Calculated properties

r2SCAN gives a (001)-oriented surface of rhodium silicide (P2<sub>1</sub>/c, no. 14) a work function φ of 4.61 eV.

r2SCAN gives a (101)-oriented surface of Ti<sub>2</sub>MoB<sub>2</sub> (titanium molybdenum boride) (P4/mbm, no. 127) a surface energy γ of 3.13 J/m².

r²SCAN+rVV10 gives CuCd<sub>2</sub>GaTe<sub>4</sub> (copper cadmium gallium telluride) (I-4, no. 82) a volume of 30.5 Å³ per atom.

r²SCAN+rVV10 predicts that Pr4EuN5 (R-3m) (remark: 4f moments left out; the magnetic order is undecided) has a maximum magnetic moment on an individual atom of 6.26 Bohr magnetons, a magnetization of 0.41 T, a magnitude of the spin polarisation of the Fermi-level density of states of 100 % and an energy of the lowest non-ferromagnetic order relative to the ferromagnetic state of 2 meV per magnetic atom.

HSE06 gives ordered In<sub>0.5</sub>Al<sub>0.5</sub>Sb (P-4m2, no. 115) a formation energy of -0.25 eV atom⁻¹.

r2SCAN gives PtVO<sub>4</sub> (platinum vanadium oxide) (I4<sub>1</sub>md, no. 109) a bulk modulus B of 262 GPa.

HSE06 predicts that Ca<sub>2</sub>BiO<sub>2</sub>(AsO<sub>4</sub>) (Cmc2<sub>1</sub>, no. 36) has a theoretical lowest direct bandgap of 4.59 eV, a density of 5.13 g/cc and a decomposition energy (negative if stable) of -26 meV atom⁻¹.

r2SCAN gives intermetallic CaAg<sub>2</sub>Bi<sub>2</sub> (Cmcm, no. 63) a ΔE for the lowest-energy site swap of two unlike atoms of 0.39 eV.

HSE06 gives Ba<sub>2</sub>Fe<sub>2</sub>OS<sub>2</sub>F<sub>2</sub> (I4/mmm, no. 139) a theoretical lowest direct bandgap of 3.20 eV and a theoretical band gap with SOC of 3.18 eV.

r2SCAN predicts that LaMn4Si2 (Cmmm) (no spin) has a theoretical bandgap energy of 0.00 eV.

PBEsol gives ordered InSb<sub>0.25</sub>As<sub>0.75</sub> (P-43m, no. 215) a net magnetization of 0.00 μ_B/atom.

Experimentally, MgSb2O6 (bystromite (tetragonal), P42/mnm) has a formation enthalpy of -1743 kJ/mol (powder, 298.15 K, high-temperature oxide melt solution calorimetry). HSE06 gives magnesium antimonate (P-31m, no. 162) a formation energy of -1.72 eV atom⁻¹.